First-principles data

DD-RSH-CAM with spin-orbit coupling predicts that Al₂W₃N₆ (P6₃/mcm) has a calculated excess of the least direct gap over the band gap by DD-RSH-CAM of 0.75 eV. DFT-r2SCAN predicts that In16Sn15TeO56 (R-3m) has a net magnetic moment of 0.00 μB per atom. DFT-r2SCAN gives Sc₂₉S₃₅ (R-3) a bulk modulus of 65 GPa. RPBE predicts that MnRuIrSn(100) (P4₂/mmc) has an adsorption energy of N by RPBE of -0.62 eV, an adsorption energy of O by RPBE of -0.16 eV and an adsorption energy of N less that of O by RPBE of -0.46 eV. DFT-r2SCAN gives Bi₃TiF₁₃ (Cmcm) a volume of 15.7 Å³ per atom. DFT-r2SCAN gives K₂NaSrCaY₃Mn₄O₁₆ (P1) a volume of 12.2 Å³ per atom. r2SCAN+rVV10 predicts that Mo8TcS15 (P3m1) has a density of 5.27 g/cm³, an energy above competing phases of 115 meV/atom and a cohesive energy of 5.01 eV/atom. DFT-r2SCAN gives Ta₂₂TlGa₅SnC₁₆ (R3m) a volume of 13.4 Å³ per atom. DFT-r2SCAN gives Ba₆Mg₂₀In₃ (R-3m) a largest atomic moment of 0.03 μB, a magnetisation of 0.01 T and a size of the spin polarisation at Fermi level of 3 %. DFT-r2SCAN predicts that interstitial helium in Rh₃GaSb (P4/nmm) has a change of the cell's net moment with one He atom added of 0.00 μB. r2SCANh predicts that BaCuO₂ (P4₂/mmc) has a calculated least direct gap of 1.93 eV, a density of 6.46 g/cm³ and an energy above competing phases of 33 meV/atom. DFT-r2SCAN predicts that Fe8Ga (R-3) has a net magnetic moment of 2.27 μB per atom. r2SCAN+U predicts that LiGaMo₄O₈ (F-43m) has a mean surface energy of the equilibrium shape of 1.26 J/m², a flatness of the equilibrium shape of 1, an elongation of the equilibrium shape of 1 and a formation energy of a 5 nm particle of -1.876 eV per atom. r2SCAN+U+rVV10 gives dehydroxylated pyrophyllite (Al₂Si₄O₁₁) (P-1) a volume of 12.8 Å³ per atom. Experiment gives it a volume of 13.06 Å³/atom (diffraction). DFT-PBEsol predicts that Zr₁₅WO₉N₁₆ (R3) has an energy above competing phases of 52 meV/atom. r2SCAN+U gives Tm₂V₂O₇ (P-1) (remark: 4f moments left out; the magnetic order is undecided) a net magnetic moment of 0.18 μB per atom. DFT-r2SCAN predicts that TlHf₂S₄(101) (P2₁/m) has an adsorption energy of whole H2O in r2SCAN of -0.82 eV. vdW-DF-cx predicts that Na₂BaBi₃TcO₁₃ (P-3) has a net magnetic moment of 0.00 μB per atom. the study of adsorption in HSE06+D4 (starting from r2SCAN's structures) gives Mn₂TiO₅(01-2) (P-1) an adsorption energy of OH by HSE06+D4 of -0.11 eV. DD-r2SCANH with spin-orbit coupling predicts that CsAsO₃ (P2₁/c) has a calculated band gap of 7.87 eV. DFT-r2SCAN predicts that LiIrGaAl(111) (F-43m) (remark: on the first side of (111), next to Al and Ir) has a barrier to splitting gaseous H2 in r2SCAN of 0.46 eV, a barrier to splitting adsorbed H2 in r2SCAN of 0.54 eV and a transition-state energy for splitting H2 in r2SCAN of 0.46 eV. DFT-r2SCAN gives HgCdGa₃As₃Se₂ (Cc) a shear modulus of 29 GPa and a Young's modulus of 75 GPa. DFT-r2SCAN gives Yb₄Zr₃TiO₁₂ (P-1) a volume of 12.5 Å³ per atom. r2SCAN+rVV10 predicts that CsAg₄Sb₂ (R-3m) has a density of 7.18 g/cm³, an energy above competing phases of 19 meV/atom, a cohesive energy of 2.89 eV/atom and a states at Fermi level of 0.26 per eV per atom.